First-principles data

At the PBEsol level, the (010) face of RuAs4 (ruthenium arsenide) [P21/c, no. 14] (slab thickness = 10.2 Å) (remark: doubtful: the gap is so narrow that the bands may be crossed or inverted) shows a calculated band gap Eg of 0.1 eV.
At the HSE06 level, HfZrO4 (hafnium zirconium oxide) [Pc, no. 7] shows a calculated band gap Eg of 5.7 eV.
According to HSE06@PBE, the (010) surface of Cd4SSe3 [Cm] (4.3 Å film) has a calculated band gap Eg of 3.0 eV.
According to HSE06@PBE, the (010) face of Nb2O5 (niobium oxide) [Pmmn, no. 59] (slab thickness = 6.4 Å) has a calculated band gap Eg of 3.8 eV. In experiments on Nb2O5 (phase not stated), the band gap is 3.4 eV (n-type).
At the PBE level, WMoSe4 (tungsten molybdenum selenide) [Pmmn, no. 59] shows a calculated band gap Eg of 0.8 eV. Measurements on Mo0.5W0.5Se2 (monolayer, P63/mmc) find an optical gap of 1.57 eV (monolayer, 300 K, photoluminescence).
According to PBE, the (10-11) face of Ga3Ge2 (gallium germanide) [R-3m, no. 166] (slab thickness = 5.3 Å) has a calculated band gap Eg of 0.0 eV.
According to PBE0@PBE, the (001) surface of SrI2 [Pnma] (12.8 Å film) has a calculated band gap Eg of 5.0 eV.
According to HSE06@PBE, the 6H-ZnS (10-10) surface (slab thickness = 4.4 Å) has a calculated band gap Eg of 1.8 eV. Experimentally, bulk ZnS (6H, P63mc) has a band gap of 3.84 eV.
At the HSE06@PBE level, a 2D form of 4H-SnS2 (1L) shows a calculated band gap Eg of 2.4 eV. In experiments on bulk SnS2 (4-layer polytype, P63mc), the band gap is 2.22 eV (optical absorption).
According to r2SCAN+D3(BJ), InSnO3I [Pmmm, no. 47] has a calculated band gap Eg of 0.0 eV.
According to optB88-vdW, α-GeSe [Pnma] has a calculated band gap Eg of 0.7 eV. Experiment gives GeSe (Pnma) a band gap of 1.08 eV (indirect).
At the PBE+D3 level, the (100) surface of Si2CN4 [Aea2] (11.1 Å film) shows a calculated band gap Eg of 3.7 eV.
At the LAK level, the beta-Si3N4 (0001) surface [P63/m, no. 176] (slab thickness = 7.3 Å) shows a calculated band gap Eg of 2.4 eV. In the lab, bulk Si3N4 (amorphous) shows a band gap of 5.0 eV (stoichiometric).
According to PBE0@PBE, Tl2Ga2STe3 [Cmcm, no. 63] has a calculated band gap Eg of 1.7 eV.
According to LDA, the (110) surface of diamond cubic Si [Fd-3m] (15.4 Å film, hydrogen-capped) has a calculated band gap Eg of 0.8 eV. Measurements on bulk Si (adamantine, Fd-3m) find a band gap of 1.12 eV (300 K).
According to PBE0@PBE, the (100) face of InI (indium iodide) [Cmcm, no. 63] (slab thickness = 4.7 Å) has a calculated band gap Eg of 3.4 eV.